Calculated properties

Within DFT (PBEsol), tetragonal Sr2RuTaO6 (P4/mmm) (biaxial ε∥ = +1.6%, (001) plane) is found to have a magnetic moment per atom of 0.10 μB per atom.
Within DFT (PBEsol), trigonal Co2AuCu3Sn6 (P312) is found to have an electronic density of states near the Fermi level (within about 0.4 eV) of 0.515 states/eV per atom.
2H-copper gallium oxide (P63/mmc) (biaxial ε∥ = -1%, (11-20) plane) was studied in DFT-LDA, where its conduction-band effective mass equals 0.51 m0.
w-indium nitride was studied in r²SCAN+rVV10, where its mean atomic volume equals 15.5 Å³/atom. Measurements on it find a volume of 15.39 Å³/atom (diffraction).
monoclinic ordered Mg0.375Cd0.125Zn0.5O (Pm) (+4.5% [001]/[010] shear strain) was studied in DFT (PBE), where its mean NN distance equals 2.002 Å, its shortest O–neighbor distance in the first coordination shell equals 1.956 Å and its largest O–ligand distance in the first coordination shell equals 2.222 Å.
olivine lithium cobalt phosphate was studied in DFT (PBE), where its mean atomic volume equals 10.2 Å³/atom. In experiments on it, the volume is 10.11 Å³/atom (300 K, diffraction).
Within r2SCAN meta-GGA, rhombohedral Cu2Co3MoO8 (R-3m) is found to have a maximum local spin moment of 2.790 μB.
tetragonal ordered Sr0.5Ca0.5VO3 (P4/mmm) was studied in DFT (PBE) (remark: doubtful), where its maximum local spin moment equals 0.342 μB.